DFT results

crystal; space group; expt.; functional; result
La₈In₂Bi; C2/m, monoclinic; -; DFT (r2SCAN); "per-atom electron population of the occupied In(5p) states 2.0; barycentre of the filled part of the In 5p band referenced to the Fermi energy -1.34 eV; per-atom electron population of the occupied Bi(6s) states 1.6; barycentre of the filled part of the Bi 6s band referenced to the Fermi energy -10.99 eV; per-atom electron population of the occupied Bi(6p) states 3.5; barycentre of the filled part of the Bi 6p band referenced to the Fermi energy -2.73 eV"
CoCu₃Ga₆; P3m1, trigonal; -; DFT (r2SCAN); "interband part of Im ε(ω) at a photon energy of 0.5 eV 33; interband part of Im ε(ω) at a photon energy of 0.75 eV 43; interband part of Im ε(ω) at a photon energy of 1 eV 35; interband part of Im ε(ω) at a photon energy of 1.25 eV 27; interband part of Im ε(ω) at a photon energy of 1.5 eV 28; interband part of Im ε(ω) at a photon energy of 2 eV 26"
HfRhAl; Pnma, orthorhombic; -; DFT (r2SCAN); average volume per atom 16.8 Å³ per atom
In₂SiF₆; Fmmm, orthorhombic; -; r2SCAN+rVV10; "hole DOS mass mdh 1.5 m₀; hole effective density of states (Nv) at 300 K 4.8e+19 cm^-3; energy separation between the two highest valence bands 2.36 eV"
PdSn4P2; P2/m; -; r2SCAN+rVV10; average volume per atom 24.9 Å³ per atom
LuZn₃GaO₆; R3m, rhombohedral; -; DFT (r2SCAN); "average QTAIM atomic volume of Lu 11.7 Å3; average QTAIM atomic volume of Zn 10.5 Å3; average QTAIM atomic volume of Ga 8.0 Å3; average QTAIM atomic volume of O 13.4 Å3"
LiAc₂RuO₆; C2/m, monoclinic; -; DFT (r2SCAN); "mean-field transition temperature TMF 65 K; Curie-Weiss temperature θCW -174 K; magnon energy bandwidth 21 meV; spin-wave velocity vsw (maximum) 13 km/s"
Mo₅Al; C2/m, monoclinic; -; DFT (r2SCAN); "absorption cross section per unit volume of a small sphere in water from 400 to 700 nm 8.4 μm²/μm³; absorption cross section per unit volume of a small sphere in water from 700 to 1350 nm 3.0 μm²/μm³"
AsI3; P-31m; "AsI3 (D0_5 type, R-3): refractive index = 2.23 (single crystal, along c); AsI3 (R-3): electronic permittivity = 4.8 (in the basal plane)"; r2SCAN shifted to the HSE06 gap + spin-orbit coupling; "refractive index in the long-wavelength limit 3.00; ε∞ 9.00; index of refraction at 589 nm 3.77; Δn(λ → ∞) 0.210; double refraction for 589 nm light 0.555; optical absorption edge at 1 μm⁻¹ (direct transitions only) 2.22 eV"
kermesite (Sb2OS2); P-1; -; r2SCAN+rVV10 shifted to the HSE06 gap; "theoretical energy difference ΔE (absorption onset minus band gap) 0.32 eV; optical absorption edge at 10 μm⁻¹ (direct transitions only) 3.04 eV; optical absorption coefficient for vertical transitions at a wavelength of 589 nm 0.51 per μm; theoretical maximum power conversion efficiency of a 0.5 μm thick solar cell from direct absorption 17.8 %"
GdIr4B4; P42/n; -; DFT (r2SCAN); "shear elastic modulus 73.6 GPa; elastic modulus (E) 201 GPa; Poisson ratio (ν) 0.37; ρ_calc 14 g/cc; bulk modulus of elasticity 247 GPa; universal anisotropy index A^U 1.2"
CuCoV₄O₁₂; P1, triclinic; -; r2SCAN+U; average volume per atom 13.2 Å³ per atom
Ba₃Sn₄Ge₂; C2/m, monoclinic; -; DFT (r2SCAN); N(EF) including spin-orbit coupling 0.03 per eV per atom
CsLaMgI₆; P312, trigonal; -; hybrid DFT (HSE06); theoretical energy gap 4.20 eV
KNaN; C2/m; -; r2SCAN+rVV10; "average QTAIM atomic volume of K 23.8 Å3; average QTAIM atomic volume of Na 46.8 Å3; average QTAIM atomic volume of N 17.3 Å3"
AgCuF₄; P2₁/c, monoclinic; -; r2SCAN shifted to the HSE06 gap; "theoretical energy difference ΔE (absorption onset minus band gap) 0.11 eV; optical absorption edge at 10 μm⁻¹ (direct transitions only) 2.28 eV; optical absorption coefficient for vertical transitions at a wavelength of 589 nm 0.00 per μm; theoretical maximum power conversion efficiency of a 0.5 μm thick solar cell from direct absorption 16.0 %"
Tc(CO)₃(OH)·H₂O; I-4, tetragonal; -; r2SCAN+rVV10 shifted to the HSE06 gap; "optical absorption edge at 1 μm⁻¹ (direct transitions only) 4.21 eV; theoretical energy difference ΔE (absorption onset minus band gap) 0.01 eV; optical absorption edge at 10 μm⁻¹ (direct transitions only) 4.35 eV; optical absorption coefficient for vertical transitions at a wavelength of 589 nm 0.00 per μm; theoretical maximum power conversion efficiency of a 0.5 μm thick solar cell from direct absorption 0.0 %"
Y₂ScPd₅Al₂; P4/mbm, tetragonal; -; DFT (r2SCAN); average volume per atom 18.2 Å³ per atom
BaAg2Ga2; I4/mmm; -; DFT (r2SCAN); formation energy from the elements -0.32 eV per atom
CoRh₄Zn₂Ge; P4/mmm, tetragonal; -; DFT (r2SCAN); "average QTAIM charge of Co 0.51 e; average QTAIM charge of Rh -0.49 e; average QTAIM charge of Zn 0.50 e; average QTAIM charge of Ge 0.47 e"
Co(H₂PO₄)₂·2H₂O; P2₁/c, monoclinic; -; r2SCAN+U+rVV10; bulk modulus B 53 GPa
Au4Zn3Al; I4/mmm; -; DFT (r2SCAN); "reflection dip wavelength λ_dip 500 nm; R at the reflectance dip 70 %"
Nd₃MnGaS₇; P6₃, hexagonal; -; DFT (r2SCAN); "bulk-to-shear modulus ratio 1.92; longitudinal sound velocity 4.62 km/s; shear sound velocity 2.56 km/s; mean sound velocity vm 2.86 km/s; Debye temperature TD 302 K; theoretical minimum κL 0.69 W/m-K"
Ni₂PdZn₈; Cmmm, orthorhombic; -; DFT (r2SCAN); "interband part of Im ε(ω) at a photon energy of 0.5 eV 73; interband part of Im ε(ω) at a photon energy of 0.75 eV 42; interband part of Im ε(ω) at a photon energy of 1 eV 26; interband part of Im ε(ω) at a photon energy of 1.25 eV 19; interband part of Im ε(ω) at a photon energy of 1.5 eV 15; interband part of Im ε(ω) at a photon energy of 2 eV 11"
Zn2IrBr8; C2/m; -; r2SCAN+rVV10; "in-plane me* 4.8 m₀; electron effective mass for density of states calculations 6.7 m₀; effective density of states for electrons at T = 300 K 4.4e+20 cm^-3; CB1–CB2 separation within the CBM spin channel 2.03 eV; effective hole mass 3.3 m₀; in-plane hole mass 2.6 m₀"
Rb₂Ho₂PaSe₆; C2/m, monoclinic; -; r2SCAN+rVV10 shifted to the HSE06 gap; "index of refraction at 589 nm for light polarized perpendicular to the ab-plane 2.14; n (E ∥ b, λ = 589 nm) 2.46; refractive index along the a axis at 589 nm 2.46"
LaIrGeN; P4/nmm, tetragonal; -; DFT (r2SCAN); "average QTAIM atomic volume of La 20.7 Å3; average QTAIM atomic volume of Ir 20.3 Å3; average QTAIM atomic volume of Ge 12.2 Å3; average QTAIM atomic volume of N 16.6 Å3"
BaCa3Mg8; R3m; -; DFT (r2SCAN); formation energy from the elements -0.11 eV per atom
LaPd7As2; I4/mmm; -; DFT (r2SCAN); average volume per atom 17.6 Å³ per atom
TaMnNi4; F-43m; -; r2SCAN + spin-orbit coupling; "orbital moment per Ta atom (M ∥ a) -0.023 μ_B; orbital moment per Mn atom (M ∥ a) 0.005 μ_B; orbital moment per Ni atom (M ∥ a) 0.020 μ_B"
Sr2Al2Ge3; C2/m; -; DFT (r2SCAN); "strontium 4d density of states at the Fermi energy per eV per strontium atom 0.22; aluminum 3p density of states at the Fermi energy per eV per aluminum atom 0.082; germanium 4s density of states at the Fermi energy per eV per germanium atom 0.009; germanium 4p density of states at the Fermi energy per eV per germanium atom 0.54"
Ta₂Mn₃Ni; R-3m, rhombohedral; -; DFT (r2SCAN); ρ_calc 11.6 g/cc